Computed values

Crystal & Case & Method & Cell volume per atom [Å^3/atom] & expt. \\
\hline
zinc telluride (ZnTe) & (001) plane strained biaxially by +1.5% & DFT-r2SCAN & 28.7 & unstrained ZnTe (F-43m): volume = 28.22 Å³/atom (diffraction) \\